| crystal | space group | case | functional | remark | result | observed |
|---|---|---|---|---|---|---|
| WGeSi₂O₈ | C2/m | +1% uniaxial strain along [010] | PBEsol | - | lattice parameter along the a axis 8.693 Å; lattice parameter b 5.875 Å; unit cell dimension c 4.346 Å; mass per unit volume 6.596 g/cm³; average nearest-neighbour interatomic distance 1.826 Å; distance from tungsten to the closest atom in its first coordination shell 1.961 Å | - |
| rock-salt vanadium carbide | Fm3̄m | - | PET-OMat-S (machine-learned potential) | - | atomic volume 9.0 Å^3/atom | volume = 9.14 Å³/atom (diffraction) |
| CaMnSnO₄ | Imma | +1% uniaxial strain along [100] | MACE-MPA-0 (machine-learned potential) | - | strain energy per atom 0.507 meV/atom; longitudinal stress in uniaxial tension (+) or compression (−) 1.131 GPa | - |
| In₂B₃As₅ | Imm2 | - | PET-OMAD-S (machine-learned potential) | - | Debye temperature ΘD from the average sound velocity 371.8 K | - |
| ordered Hf₀.₅Zr₀.₅Si | Pmc2₁ | +1.2% shear strain between [001] and [010] | PBEsol | - | density of states N(E) averaged over approximately EF ± 0.2 eV 0.255 states/eV per atom | - |
| ZnGeN₂ (zinc germanium nitride) | R3m | - | PET-OMat-S (machine-learned potential) | - | shear modulus (VRH average) 78.51 GPa; Hill-averaged Young's modulus 198.8 GPa; stiffness matrix element C11 266.4 GPa; stiffness matrix element C12 94.70 GPa; stiffness matrix element C13 66.46 GPa; stiffness matrix element C33 288.9 GPa | - |
| HfTi₂C₃ | P3̄m1 | - | PBE | - | density of states N(E) averaged over approximately EF ± 0.2 eV 0.149 states/eV per atom; free-carrier plasma energy averaged over all directions 3.590 eV; ab-plane unscreened plasma frequency 3.537 eV; ωp ∥ c 3.694 eV; mean ρ0 × λ over crystal directions 24.24 10⁻¹⁶ Ω m²; in-plane ρ0 × λ (⊥ c) 25.32 10⁻¹⁶ Ω m² | - |
| rutile zinc fluoride | - | - | PBE | - | lowest zone-centre optic mode frequency (negative when imaginary) 68.46 1/cm; average high-frequency dielectric constant 2.541; mean long-wavelength refractive index 1.594; birefringence (ne − no) 0.034 | refractive index = 1.497 (rutile, single crystal) |
| zinc-blende mercury selenide | F4̄3m | +2.4% biaxial strain in the (001) plane, other dimensions held | r2SCAN | - | lowest zone-centre optic mode frequency (negative when imaginary) 98.96 1/cm | - |
| W₂CrS₆O₃ | Cmmm | - | PBEsol | - | ΔEf -0.72 eV atom⁻¹ | - |
| ZrSiC₂ | P6₃mc | - | MACE-MPA-0 (machine-learned potential) | without LO-TO splitting | highest Γ-point phonon frequency 659 1/cm | - |
| Mg₂GaAl₃O₈ | Cm | -2.4% uniaxial strain along [010] | PBEsol | - | atomic volume 10.0 Å^3/atom | - |
| MgCu₂ZnO₄ | Pmmm | - | PBE | - | lattice parameter along the a axis 3.031 Å; lattice parameter b 4.244 Å; unit cell dimension c 6.047 Å; mass per unit volume 5.993 g/cm³; average nearest-neighbour interatomic distance 2.119 Å | - |
| NiTi | P2₁/m | -4.5% biaxial strain in the (010) plane | PET-MAD-S 1.6 (machine-learned potential) | - | atomic volume 13.1 Å^3/atom | unstrained NiTi (P21/m): volume = 13.69 Å³/atom (diffraction) |
| Ti₂NbCo₉ | Cmmm | +1.2% uniaxial strain along [100] | r2SCAN | - | longest Nb–X distance (X = first-shell neighbor) 2.549 Å; average strain perpendicular to the loading direction -0.313 % | - |
| InGaZnO4 | R3m | +1.6% biaxial strain in the (0001) plane | PBE | - | atomic volume 12.3 Å^3/atom | - |
| Sn₂SiGe₇C₁₀ | C2 | - | GFN1-xTB (tight binding) | - | atomic volume 12.4 Å^3/atom | - |
| NaBaZrBiO₆ | P4/nmm | - | r2SCAN | - | computed band-gap energy 1.97 eV | - |
| Pb₄SnSe₅ | R3̄m | - | PBEsol | - | mass per unit volume 7.965 g/cm³; average nearest-neighbour interatomic distance 3.029 Å; lattice parameter along the a axis 4.293 Å; unit cell dimension c 52.61 Å; ⟨dNN⟩ (Se site, 6-fold coordination) 3.036 Å | - |
| Mg₂SnS₃ | Immm | - | PBE+D3(BJ) | - | directionally averaged hole effective mass (harmonic mean) 0.231 m_0 | - |
| AlB₂N₃ | Cm | -1.2% biaxial strain in the (001) plane | LDA | - | atomic volume 8.7 Å^3/atom | - |
| BaSb2 | P6/mmm | - | PW91 | - | density of states N(E) averaged over approximately EF ± 0.2 eV 0.584 states/eV per atom; mean carrier speed at the Fermi energy 4.568 10⁵ m/s | - |
| MoGa₂B₂ | Imm2 | - | PET-OMat-S (machine-learned potential) | - | bulk modulus B 146 GPa | - |
| TiSnSe₄ | Imma | - | revPBE | doubtful: it includes the strain energy of another functional's geometry | ΔEf -0.60 eV atom⁻¹ | - |